Calculated properties

formula, space group, case, method, result, measured
NaPdH₃, Pm3̄m, -, r²SCAN, r2SCAN logarithmically averaged phonon energy ħω_log 92.5 meV; r2SCAN London penetration depth λL in the clean limit 33 nm; coherence length ξ of the defect-free superconductor calculated with the r2SCAN functional 5051 nm; r2SCAN product λ⟨ω²⟩ of EPC constant and mean square phonon frequency 5104 meV², -
CrSiTe3, R-3, "double counting: following, kelvin: 600", "PBEsol+DMFT at 600 K, paramagnetic", energy gap from paramagnetic DMFT 0.6 eV; largest long-lived local moment along one axis in paramagnetic DMFT 3.4 μB; max. local √⟨m_z²⟩ (DMFT) 3.63 μB, "CrSiTe3 (layered rhombohedral R-3): band gap 0.4 eV (single crystal, 300 K, UV-visible absorption)"